When Nd₂CuRhO₆ [P2₁/c, #14] is calculated with r²SCAN, the formation energy is -2.29 eV/atom. When Fe₃GaO₆ [C2/c, #15] is calculated with HSE, the formation energy is -1.76 eV/atom. We ran GGA-PBEsol on LuScTcAu [P4/nmm] and found that its formation energy is -0.50 eV/atom. We ran r2SCAN+rVV10 on CoGaTaS5 [P1] and found that its formation energy is -0.79 eV/atom. We ran vdW-DF-cx on 1T-GeS2 [P-3m1] and found that its formation energy is -0.29 eV/atom. Experiment gives GeS2 (P21/c) a formation enthalpy of -125 kJ/mol (at 298 K, by fluorine bomb calorimetry). We ran r²SCAN on Ta3C [P6322] and found that its formation energy is -0.38 eV/atom. We ran r²SCAN on Hf₅Nb₃ [P3m1, #156] and found that its formation energy is 0.08 eV/atom. We ran r²SCAN on YZnGaO₄ [P31m, #157] and found that its formation energy is -2.58 eV/atom. We ran r²SCAN on K₄FeTe₃ [P2₁3, #198] and found that its formation energy is -0.96 eV/atom. We ran r2SCAN+rVV10 on IrO(OH) [Pnma, #62] and found that its formation energy is -0.80 eV/atom. We ran r²SCAN on BaCdAlF7 [Cmce] and found that its formation energy is -3.60 eV/atom. When BaSrZrO4 [Pbcm] is calculated with r²SCAN, the formation energy is -3.39 eV/atom.